crystal	space group	case	method	remark	result	measured
MoSSe	P-3m1	-	optB86b-vdW	-	V/N 19.2 Å3/atom	-
H2CoO2	P-3m1	-	r²SCAN	doubtful: the average over energy may be far from the value at the Fermi level itself, and can even change the other way	density of electronic states g(E) within roughly 0.2 eV on either side of the Fermi level 0.993 states/eV per atom	-
FeCoSi6P6	P21	-	GGA-PBE	-	V/N 15.6 Å3/atom	-
Zr2CoCu	Pm	-	EAM (force field)	doubtful: it relaxed to a cell whose proportions differ from the given one's by over 8%	G_Hill 36.05 GPa; Young's modulus (Voigt–Reuss–Hill average) 98.53 GPa; VRH Poisson's ratio 0.367; aggregate compressional wave velocity V_P 4.688 km s⁻¹; isotropic aggregate V_S 2.150 km s⁻¹; elastic Debye temperature θ_D 284.9 K	-
SnSi5C2Ge4	Cm	-	GGA-PBE	-	calculated VBM–CBM gap 0.00 eV	-
NbW2MoSe8	Pmm2	-2.4% strain applied along the [001] axis	LDA	-	calculated VBM–CBM gap 0.00 eV	-
MnPtSn	P4_2/mmc	-	GGA-PBEsol	-	density of electronic states g(E) within roughly 0.2 eV on either side of the Fermi level 0.478 states/eV per atom; DOS spin polarization near E_F -17.12 %; largest local magnetic moment (spin contribution) 3.946 Bohr magnetons	MnPtSn (cubic half-Heusler, F-43m): ordered moment = 3.52 μB (for Mn, 2 K, powder neutron diffraction)
BaNiS2	P4/nmm	+1% strain applied along the [001] axis	PET-MAD-S 1.6 (machine-learned potential)	-	V/N 21.8 Å3/atom	unstrained BaNiS2 (P4/nmm): volume = 21.82 Å³/atom (diffraction)
PbSc2TiO6	R32	at a pressure of 6 GPa	r²SCAN	-	V/N 12.3 Å3/atom	-
Ba2ZrTiO6	P4mm	-1.5% (001) biaxial strain	B3LYP	-	calculated smallest direct gap 4.447 eV	-
Al2SeS	P-6m2	-	PBE+D3(BJ)	-	calculated VBM–CBM gap 1.21 eV	-
GaB3P4	P-43m	-	PET-OMAD-S (machine-learned potential)	-	enthalpy of formation -0.24 eV/atom	-
Mo2SSe3	P3m1	-	GGA-PBEsol	doubtful: it includes the strain energy of another functional's geometry	enthalpy of formation -0.81 eV/atom	-
Ta2WPtSi4	Pm	+0.75% strain applied along the [010] axis	GGA-PBE	-	density of electronic states g(E) within roughly 0.2 eV on either side of the Fermi level 0.587 states/eV per atom; strain energy per atom 0.206 meV per atom; stress along the uniaxial loading direction (positive for tension) 0.473 GPa	-
Pd3PtGe2Ga2	Pm	-	SevenNet-l3i5 (machine-learned potential)	-	enthalpy of formation -0.54 eV/atom	-
CaSrO4	I422	+3% [001] uniaxial strain, lateral dimensions fixed	GGA-PBEsol	-	lowest Γ-point phonon frequency excluding acoustic modes (imaginary reported as negative) 144.9 cm-1	-
HfSeTe	-	2D sheet, strained +1.5% along both in-plane axes	r²SCAN	-	strain energy per atom 4.694 meV per atom; mean in-plane 2D stress (positive = tensile) 1.135 N/m	-
Ag4CuAl5	P-6m2	+2.25% shear strain between [11-20] and [0001]	LDA	-	density of electronic states g(E) within roughly 0.2 eV on either side of the Fermi level 0.265 states/eV per atom; strain energy per atom 1.049 meV per atom; τ_shear 0.934 GPa	-
rocksalt silver monobromide	Fm-3m	+1% (111) biaxial strain	PET-MAD-S 1.6+D3(BJ) (machine-learned potential)	-	lowest Γ-point phonon frequency excluding acoustic modes (imaginary reported as negative) 81.01 cm-1	-
WMoO6	Amm2	-	GGA-PBE	-	calculated smallest direct gap 0.937 eV	-
chalcopyrite lithium selenoindate	-	-	PET-OMat-S+D3(BJ) (machine-learned potential)	-	enthalpy of formation -0.87 eV/atom	-
bismuth antimonate	I4_1/a	at a pressure of 7.5 GPa	PET-OMat-S (machine-learned potential)	-	V/N 13.2 Å3/atom	BiSbO4 (C2/c) at ambient pressure: volume = 12.86 Å³/atom (293 K, diffraction)
TaRuCN	P3m1	-	GGA-PBEsol	-	density ρ 12.18 g cm⁻³; average nearest-neighbor distance ⟨d_NN⟩ 2.077 Å; lattice constant a 2.933 Å; unit-cell edge length c 5.638 Å; mean Ru-site bond distance (CN = 6) 2.211 Å	-
Ir2PtNiSi4	Pm	-	PET-OMat-S (machine-learned potential)	-	lowest Γ-point phonon frequency excluding acoustic modes (imaginary reported as negative) 75.13 cm-1	-
Al4NPAs2	I-4	-	PBE+D4	-	effective mass of electrons 0.22 m_e	-
La2FeScO6	R-3	+3% uniaxial strain along [0001], other dimensions held	GGA-PBE	doubtful: the cells may be in different spin or electronic states, so their differences needn't come from the stated change	net spin moment 0.25 Bohr magnetons per atom	-
bismuth vanadium tetraoxide	P2/m	-	GGA-PBEsol	-	enthalpy of formation -1.65 eV/atom	-
Al4P3As	Cm	-	PET-OMat-S (machine-learned potential)	-	bulk modulus K 79 GPa	-
RuNi	R-3m	-	PW91	-	density of electronic states g(E) within roughly 0.2 eV on either side of the Fermi level 1.297 states/eV per atom; mean carrier speed at the Fermi energy 3.748 10⁵ m/s	-
Ca3SiS	P3m1	-	r²SCAN	-	effective mass of electrons 0.54 m_e	-
CoCu	P-6m2	-	MACE-MPA-0 (machine-learned potential)	-	enthalpy of formation 0.15 eV/atom	-
HfZrCN	P2/m	-	rev-vdW-DF2	-	density of electronic states g(E) within roughly 0.2 eV on either side of the Fermi level 0.253 states/eV per atom	-